Q: What does Eliashberg theory (on r2SCAN's linear response, with PBEsol's spin-orbit correction) give for Nb2PdTe6 (space group C2/m) (spin-orbit: if heavy)?
A: The intrinsic coherence length ξ_0 (r²SCAN, SOC-corrected where applicable) is 1677 nm and the electron–phonon coupling constant times mean square phonon energy (r2SCAN, including any spin–orbit correction) is 93 meV².

Task: estimate the GGA-PBEsol result for the (100) face of A15 SbTa3.
Answer: specific surface energy 2.5 J/m2

Task: estimate the r2SCAN+rVV10 result for the (001) surface of NbSe2I2 (space group C2/m).
Answer: ionization potential (IP) 5.4 eV

Task: estimate the r²SCAN result for O3W (space group R3m).
Answer: ρ 6.89 g/cm^3, decomposition energy (negative if stable) 12 meV/atom and cohesive energy E_c 6.42 eV/atom
When O3W (P21/c) is measured, the cohesive energy is 2439.8 kJ/mol, or 6.3217 eV per atom (atomisation enthalpy at 298 K). When O3W (monoclinic, P21/c) is measured, the density is 7.2 g/cm³.

Q: What does HSE give for O7PbTi3 (space group P21/m)?
A: The formation energy from the elements is -2.8 eV/atom.

Q: What does r²SCAN give for AsCuLi2 (space group P63/mmc)?
A: The calculated E_gap is 0.0 eV.

Q: What does perturbation theory (r2SCAN) give for AgGaTe4Zn2 (space group I-42m) (temperature: 900, bands: hse06, carriers: electrons, doping: 19)?
A: The high-frequency dielectric constant ε_∞ used in the AMSET calculation is 8.8.

Q: What does r2SCAN+D4 give for GaGeSe (space group P-3m1)?
A: The calculated E_gap is 0.5 eV.

Q: What does r2SCAN, at 300 K with vibrations give for F6MgPd (space group R-3)?
A: The phonon-corrected volume V at 300 K from the r2SCAN meta-GGA is 12.29 Å3/atom.
Measurements on F6MgPd (R-3) find a volume of 12.06 Å³/atom (diffraction).

Q: What does r²SCAN give for Fe2TiSb (space group Fm-3m)?
A: The formation energy from the elements is -0.1 eV/atom.

Q: What does the Boltzmann equation for a metal (on r2SCAN's electron-phonon coupling, with PBEsol's spin-orbit correction) give for AgCa2Pt (space group Fm-3m) (spin-orbit: if heavy)?
A: The phonon contribution to the electrical resistivity at 300 K at the r2SCAN level, with any spin-orbit coupling (SOC) correction included is 17.15 μΩ·cm, the phonon-limited resistivity at 300 K along the most conductive direction (r2SCAN, with any spin-orbit correction) is 17.15 μΩ·cm, the resistivity anisotropy ρ_max/ρ_min (r2SCAN, with any spin-orbit correction) is 1.00, the r2SCAN electron mean free path at 300 K, including any spin-orbit correction is 8.9 nm, the electron mean free time in the Drude model at 300 K is 10.9 fs and the ρ(300 K) for 8 nm × 8 nm wire (r2SCAN, SOC-corrected where applicable) is 29.8 μΩ·cm.

Task: estimate the r²SCAN result for Ir5Te10Tl3 (space group C2/m).
Answer: average volume per atom 29 Å3/atom

Q: What does r2SCAN+rVV10 give for In2S5Zr (space group P-3m1)?
A: The ρ is 4.40 g/cm^3, the decomposition energy (negative if stable) is 27 meV/atom and the cohesive energy E_c is 4.46 eV/atom.

Task: estimate the r²SCAN result for B2Mg2N (space group R-3m).
Answer: net spin moment 0.0 μB/atom

Task: estimate the the Bethe-Salpeter equation (on r2SCAN's bands) result for Ag(C3H4N2)2(BF4) (space group P-1).
Answer: S_1 exciton binding energy (BSE) 1.642 eV, exciton singlet–triplet splitting 921.1 meV, lowest bright exciton oscillator strength for optimally polarised light 0.4 per nm³, total oscillator strength of the lowest bright exciton 0.15 per nm³, energy of the first non-dark singlet exciton relative to the lowest singlet 0.000 meV and energy of the first bright exciton relative to the lowest singlet exciton 0.000 meV

Task: estimate the r²SCAN result for the (10-10) face of MoN6V5 (space group P-62m).
Answer: specific surface energy 3.4 J/m2

Q: What does Boltzmann equation in PET-MAD, on a structure that the potential relaxed and DFT didn't give for ordered Cd0.5Zn0.5Sb2 (space group P41) (temperature: 300)?
A: The directionally averaged lattice contribution to the thermal conductivity at 300 K (MLFF + BTE) is 3.68 W/(m K), the lattice thermal conductivity (LTC) along the highest-LTC direction, MLFF-based BTE, 300 K is 3.97 W/(m K), the smallest principal value of the MLIP-based BTE lattice thermal conductivity tensor at 300 K is 3.10 W/(m K), the ratio of κ_L along the most conductive direction to that along the least conductive at 300 K (Boltzmann transport, ML interatomic potential) is 1.28, the mean phonon thermal conductivity κ_ph at 300 K for isotopically pure material (Boltzmann transport, machine-learned force field) is 3.70 W/(m K) and the mean frequency-normalised phonon linewidth at 300 K from MLIP-based Boltzmann transport is 1.29 %.

Q: What does HSE06+D3 give for CH3BO2N2 (space group P21)?
A: The calculated min. direct gap is 5.85 eV, the ρ is 1.92 g/cm^3 and the decomposition energy (negative if stable) is 82 meV/atom.

Q: What does GGA-PBEsol give for ZnZr3 (space group P4/mmm)?
A: The average volume per atom is 20 Å3/atom.

Q: What does optB86b-vdW give for PbS2 (space group P2)?
A: The net spin moment is 0.0 μB/atom.

Q: What does HSE give for Be2C3W2 (space group P63/mmc)?
A: The ρ is 11.61 g/cm^3 and the decomposition energy (negative if stable) is 13 meV/atom.

Task: estimate the r²SCAN result for Sc2GeN (space group P63/mmc).
Answer: formation energy from the elements -1.4 eV/atom

Q: What does r²SCAN give for AlHgSbTe (space group Pmn21)?
A: The average volume per atom is 32 Å3/atom.

Task: estimate the r²SCAN result for Cu15GeS24Zn8 (space group P3m1).
Answer: ρ 4.42 g/cm^3, decomposition energy (negative if stable) 26 meV/atom, cohesive energy E_c 3.54 eV/atom and D(E_F) 0.54 per eV per atom